DFT results

Ti3Al in I4/mmm / r2SCAN / mean atomic volume: 16.8 Å3/atom [measured: Ti3Al (P63/mmc): volume = 16.72 Å³/atom (300 K, diffraction)]
LaSiC₆ in P2/m / r2SCAN+D4 / mass per unit volume: 4.07 g/cc / formation energy with respect to competing phases: 10 meV/atom / electronic density of states at the Fermi level N(E_F): 0.19 per eV per atom
CsAg₃I₄ in C2/m / r2SCAN+rVV10 / mean atomic volume: 36.6 Å3/atom
In8Ga16AsN23 in Pm / HSEsol / theoretical VBM–CBM gap: 1.77 eV
GeO₂(110) surface in Pbcn / r2SCAN / ionization potential: 7.65 eV
Mn₃Ta₈S₁₆ in Pmna / r2SCAN+rVV10 / mean atomic volume: 17.9 Å3/atom
SrY2Ga2O7 in I4/mmm, (103) surface / r2SCAN+rVV10 / ionization potential: 5.05 eV
Li₆O₂Te(111) surface in Fd3̄m / r2SCAN / surface energy γ: 0.62 J/m^2
InBO₂ in R3̄c / r2SCAN / mean atomic volume: 16.2 Å3/atom
CsLaTh₂O₆(0001) surface in P3̄m1 / r2SCAN / semilocal ionisation potential IP = E_vac − E_V: 1.73 eV / electron affinity (semilocal DFT): -1.47 eV
Na₂Ba₄Ca₃MgB₆N₁₂(100) surface in C2/m / r2SCAN / surface energy γ: 2.40 J/m^2
BiTa₇V₇ReO₄₀ in Cm / r2SCANh / mean atomic volume: 16.3 Å3/atom
Pr2ScGaO6 in P21/c, (11-2) surface / r2SCAN / surface energy γ: 1.31 J/m^2
K₅AgPb₃I₁₂ in Pm / HSEsol / theoretical minimum direct energy gap: 3.36 eV / mass per unit volume: 4.21 g/cc / formation energy with respect to competing phases: 23 meV/atom
CsBa₂Sr₄Ca₂H₅S₆(001) surface in I4/mmm / r2SCAN / surface energy γ: 0.32 J/m^2
Hf₆C₂N₅ in R3̄m / r2SCAN / mass per unit volume: 12.17 g/cc / formation energy with respect to competing phases: 237 meV/atom / cohesive energy: 7.44 eV per atom / electronic density of states at the Fermi level N(E_F): 0.16 per eV per atom
CoTe₃ in Im3̄ / r2SCAN+rVV10 / compression modulus: 59 GPa
K2Ba(VO)2(P2O7)2 in Cm / r2SCAN+U (remark: the magnetic order is undecided) / net magnetization: 0.00 Bohr magnetons per atom
Pd₅Tl₃(101̄2) surface in P3̄m1 / r2SCAN / surface energy γ: 0.83 J/m^2
FeSbSe in P21/c / r2SCAN+rVV10 / compression modulus: 123 GPa
CuGeAsTe(001) surface in C2/m / the study of adsorption in HSE06 (starting from r2SCAN's structures) / COOH adsorption energy (HSE06): -0.22 eV / HCOO adsorption energy (HSE06): -0.14 eV / ΔE_ad(COOH) − ΔE_ad(HCOO) from hybrid DFT (HSE06): -0.08 eV
Sc₅Hf₆N₁₂ in Cmcm / r2SCAN / E_f: -2.05 eV per atom
Y4Sc3S8 in C2/m / r2SCAN / mean atomic volume: 21.0 Å3/atom
TiC₅₃(111) surface in F4̄3m / r2SCAN (remark: may be polar) / surface energy γ: 2.82 J/m^2
BaSi₂O₂N₂ in Pbcn / an estimate of Ce³⁺'s light (r2SCAN+U ΔSCF and a learned potential's force constants) / estimated Stokes shift for trivalent cerium: 0.16 eV / predicted full width at half maximum of each of the two Ce³⁺ emission sub-bands at room temperature: 163 meV
Ag₃ScI₆ in P31m / r2SCAN / E_f: -0.71 eV per atom
TaNb2Re3 in P-3m1, (01-12) surface / r2SCAN / surface energy γ: 3.25 J/m^2
Bi₂TeS₂(0001) surface in R3m / r2SCAN+rVV10 / surface energy γ: 0.18 J/m^2
ZrSn(BO₃)₂ in R3̄ / HSE06 / theoretical minimum direct energy gap: 4.64 eV
PrRhTe in F4̄3m / HSE06 (remark: 4f levels left out) / theoretical VBM–CBM gap: 1.22 eV
HfMoC₂(101̄3) surface in P6₃/mmc / r2SCAN / WF: 3.57 eV
AlTaO₄(001) surface in P4̄2₁m / r2SCAN / r2SCAN E_ads(CH₄, molecular): -0.10 eV